Simulation summary

* orthorhombic MgSnPSb (#24): PET-OMAD-S (machine-learned potential) bulk modulus B0 44 GPa
* rock salt CdS, -1% uniaxial strain along [111]: r2SCAN meta-GGA a 5.453 Å, density ρ 5.919 g/cm³, average nearest-neighbor distance ⟨dNN⟩ 2.726 Å, shortest S–X distance (X in the first shell) 2.726 Å, maximum distance from S to its first-shell neighbors 2.726 Å, average Poisson strain 0.310 %; vs observed: unstrained CdS (Fm-3m): a = 5.464 Å (powder); unstrained CdS (greenockite, P63mc): density 4.8261 g/cm³ (X-ray)
* trigonal Pd₂In₃ (#164): HSE06 hybrid DFT D(E) averaged from about 0.2 eV below to about 0.2 eV above EF 0.234 states/eV per atom
* orthorhombic CuSi₂P₃ (#44), at 9 GPa: DFT (PBEsol) lowest optical-branch frequency at the BZ center (negative for an imaginary mode) 60.32 cm^-1, isotropic average of the lattice thermal conductivity tensor at 300 K 21.86 W m-1 K-1, isotropic average of the lattice thermal conductivity tensor at 300 K in the absence of isotopic disorder 22.22 W m-1 K-1